Simulation summary

rock-salt AgCl (space group Fm-3m) (-1.5% biaxial strain in the (110) plane) was studied in RPBE, where its volume equals 24 A^3/atom. When unstrained AgCl (Fm-3m) is measured, the volume is 21.33 Å³/atom (diffraction).
WAs (space group P6₃mc) was studied in DFT (PBEsol), where its volume equals 17 A^3/atom.
PbGe₃S₄ (space group Pm) was studied in r2SCAN meta-GGA, where its direction-averaged hole mass m_h (harmonic mean) equals 1.205 m_e.
HfTiSi₄ (space group F222) (under 5 GPa pressure) was studied in DFT (PBE), where its longest center-to-vertex distance in the Ti coordination polyhedron equals 2.864 Å and its relative volume change equals -3.324 %.
Within r2SCAN meta-GGA, HfTaMoC₃ (space group P3̄m1) (-2.25% [112̄0] uniaxial strain) is found to have a volume of 11 A^3/atom.
Within GW (G0W0@PBE), Y₂ScAlO₆ (space group P6̄m2) (under 1.5 GPa pressure) is found to have a calculated bandgap of 5.5 eV.
LiBS2 (space group R3m) was studied in PBE+D3(BJ), where its volume equals 15 A^3/atom.
Ba₂ZrTiSe₆ (space group P3̄m1) (same cell size and shape as Ba₂ZrTiS₆) was studied in DFT (PBEsol), where its density of electronic states g(E) within roughly 0.2 eV on either side of the Fermi level equals 0.315 states/eV per atom.
Within HSE06 hybrid DFT, Al₄PAs₃ (space group Amm2) is found to have a calculated bandgap of 2.1 eV.
NbNiAl2 (space group I4/mmm) was studied in DFT (PBE) (remark: without LO-TO splitting), where its ω_max(Γ) equals 324 1/cm.
TiReSe₄ (space group P6̄m2) was studied in PBE+D3(BJ), where its density of electronic states g(E) within roughly 0.2 eV on either side of the Fermi level equals 0.636 states/eV per atom, its spin polarisation of the electronic states near the Fermi level equals 30.28 % and its maximum local spin moment equals 0.396 Bohr magnetons.
Within DFT (PBE), D023 hafnium trialuminide (space group I4/mmm) (remark: doubtful: it includes the strain energy of another functional's geometry) is found to have a formation energy from the elements of -0.4 eV/atom. When it is measured, the formation enthalpy is -148 kJ/mol (give or take 0.021, at 300 K, by direct drop calorimetry).